compound, symmetry, case, method, remark, ionization potential (IP) [eV], lab value
Bi4BrCl3O4, Amm2, "sheet, layer count 2", PBE+D3(BJ), -, 7.30, -
InGaSb2, P3m1, "(11-20) surface, 8.9 Å film", GGA-PBE, -, 4.61, -
(0001) hexagonal GdH3O3 surface, -, 5.4 Å thick film, GGA-PBE, -, 5.40, -
Li2TaNbO6, Amm2, "(010) surface, 13.3 Å film", LDA, -, 7.86, -
quartz (silica), P3_221, "(0001) surface plane, 5.5 Å thick film", RPBE, -, 8.14, SiO2 (amorphous): ionisation energy 9.4 eV
(1 1 0) N5Sc3Y2 surface, I4/mmm, 4.7 Å thick film, GGA-PBEsol, -, 3.04, -
(0 0 1) ordered Sn0.25Si0.25Ge0.5 surface, C2/m, 7.1 Å thick hydrogen-passivated film, LDA, -, 4.82, -
(10-10) wurtzite indium antimonide surface, -, 8.1 Å thick film, PBEsol+D3(BJ), -, 4.59, InSb (F-43m): ionisation energy 4.77 eV (photothreshold)
(11-20) ordered Mg0.5Zn0.5Te surface, P3m1, 4.4 Å thick film, r²SCAN, -, 6.09, -
(1 1 0) KNaSe surface, F-43m, 5.2 Å thick film, PBE+D3(BJ), -, 3.33, -
SnO2, P-3m1, "sheet, 3 layers", PBE+D3(BJ), -, 8.23, "SnO2 (rutile, P42/mnm): ionisation energy 8.5 eV"
GeSb2Se2Te2, R3m, "sheet, layer count 2", r²SCAN, doubtful, 4.72, -
NaCuO2, C2/m, "(100) surface, 11.5 Å film", PBE+U, -, 5.79, -
(1 1 0) rock-salt potassium fluoride surface, -, 5.6 Å thick film, HSE06@PBE, -, 7.26, KF (Fm-3m): ionisation energy 10.44 eV (photoelectric threshold)
CuPt-ordered InAlP2, R3m, "(11-20) surface, 4.0 Å film", GGA-PBEsol, -, 5.74, -
(11-20) AlAs2Ga2P surface, P3m1, 7.9 Å thick film, HSE06@PBE, -, 5.62, -
(10-10) w-boron nitride surface, P6_3mc, 8.8 Å thick film, GGA-PBEsol, -, 6.40, -
MoSSe, P-3m1, "sheet, 3 layers", r²SCAN+rVV10, doubtful, 5.52, -
cubic K2SiF6, Fm-3m, "(110) surface, 8.6 Å film", r²SCAN, -, 8.74, -
(1 1 0) chalcopyrite copper aluminum disulfide surface, I-42d, 9.4 Å thick film, r²SCAN+D3(BJ), -, 5.70, -
(11-20) ordered ZnSe0.5S0.5 surface, P3m1, 5.8 Å thick film, r²SCAN, -, 6.29, -
(11-20) ordered Cd0.5Hg0.5Se surface, P3m1, 8.7 Å thick film, HSE, -, 6.17, -
AlSb, -, "(110) film, about 9 Å thick, with As for the outermost Sb", GGA-PBE, -, 5.00, -
GaS, R-3m, "sheet, 2 layers", HSE06@PBE, -, 6.38, GaS (P63/mmc): ionisation energy 6.5 eV